First-principles data

Calculations on CrMgRu₂Zn (space group Pmmn, No. 59) with GGA-PBEsol yield a volumetric mass density of 8.257 g/cc, an average nearest-neighbor distance ⟨d_NN⟩ of 2.561 Å, an a-axis lattice constant of 2.902 Å, a b lattice parameter of 16.51 Å, a lattice parameter c of 5.773 Å and a ⟨d⟩ from the Mg site to its 14 NNs of 2.890 Å.

Calculations on CuP₂Ti₆ (space group P6̄2m, No. 189) with GGA-PBEsol yield a volumetric mass density of 5.224 g/cc, an average nearest-neighbor distance ⟨d_NN⟩ of 2.513 Å, an a-axis lattice constant of 6.726 Å, a lattice parameter c of 3.348 Å and a Ti-site bond distance averaged over the first neighbor shell of 2.780 Å.

With r²SCAN+D3(BJ), we obtain for GeMgO₃ ilmenite a volumetric mass density of 5.015 g/cc, an average nearest-neighbor distance ⟨d_NN⟩ of 1.891 Å, an a-axis lattice constant of 4.931 Å, a lattice parameter c of 13.67 Å and a d_min(Mg–any atom) of 2.009 Å. Experiment gives GeMgO3 (R-3) a density of 4.97 g/cm³ (ilmenite) and a = 4.933, c = 13.734 Å (ilmenite type, high-pressure phase).

With GGA-PBEsol, we obtain for Ti2Pd7 (space group C2/m) a volumetric mass density of 10.13 g/cc, an average nearest-neighbor distance ⟨d_NN⟩ of 2.536 Å, an a-axis lattice constant of 4.814 Å, a b lattice parameter of 9.184 Å, a lattice parameter c of 6.677 Å and a lattice angle β of the conventional cell of 111.0 degrees.

With r²SCAN, we obtain for MgTi₃ (space group Pm3̄m, No. 221) a volumetric mass density of 3.883 g/cc, an average nearest-neighbor distance ⟨d_NN⟩ of 2.939 Å, an a-axis lattice constant of 4.156 Å and a ⟨d⟩ from the Mg site to its 12 NNs of 2.939 Å.

Calculations on BaIrSn (space group P4/nmm, No. 129) with r²SCAN yield a volumetric mass density of 8.638 g/cc, an average nearest-neighbor distance ⟨d_NN⟩ of 2.931 Å, an a-axis lattice constant of 4.555 Å, a lattice parameter c of 8.306 Å and a ⟨d⟩ from the Sn site to its 4 NNs of 2.682 Å.

With HSE, we obtain for F₆LiRb₂Sb (space group Fm3̄m, No. 225) a volumetric mass density of 4.226 g/cc, an average nearest-neighbor distance ⟨d_NN⟩ of 2.326 Å, an a-axis lattice constant of 8.663 Å and a ⟨d⟩ from the Sb site to its 6 NNs of 2.198 Å.

With GGA-PBEsol, we obtain for Sb₂Sn₂Zn (space group P3m1, No. 156) a volumetric mass density of 6.759 g/cc, an average nearest-neighbor distance ⟨d_NN⟩ of 2.939 Å, an a-axis lattice constant of 4.269 Å, a lattice parameter c of 8.502 Å and a Sn-site bond distance averaged over the first neighbor shell of 3.053 Å.

With GGA-PBEsol, we obtain for Ir2CuAl (space group P4/mmm) a volumetric mass density of 15.12 g/cc, an average nearest-neighbor distance ⟨d_NN⟩ of 2.568 Å, an a-axis lattice constant of 4.196 Å, a lattice parameter c of 2.962 Å and a ⟨d⟩ from the Ir site to its 8 NNs of 2.568 Å.

Calculations on ordered InAs₀.₃₇₅Sb₀.₆₂₅ (space group C222, No. 21) with r²SCAN yield a volumetric mass density of 7.045 g/cc, an average nearest-neighbor distance ⟨d_NN⟩ of 2.922 Å, an a-axis lattice constant of 3.216 Å, a b lattice parameter of 8.001 Å, a lattice parameter c of 32.11 Å and a ⟨d⟩ from the As site to its 4 NNs of 2.841 Å.

Calculations on RuGa2 (space group Fddd) with HSE yield a volumetric mass density of 9.526 g/cc, an average nearest-neighbor distance ⟨d_NN⟩ of 2.556 Å, an a-axis lattice constant of 4.727 Å, a b lattice parameter of 8.173 Å, a lattice parameter c of 8.682 Å and a ⟨d⟩ from the Ru site to its 10 NNs of 2.659 Å. When it is measured, a = 8.19, c = 8.712 Å (orthorhombic TiSi2 type, ceramic, powder XRD, on the paper's own axes).

With r²SCAN, we obtain for PdSnTa₆ (space group P3, No. 143) a volumetric mass density of 15.21 g/cc, an average nearest-neighbor distance ⟨d_NN⟩ of 2.664 Å, an a-axis lattice constant of 7.412 Å, a lattice parameter c of 9.021 Å and a Ta-site bond distance averaged over the first neighbor shell of 3.009 Å.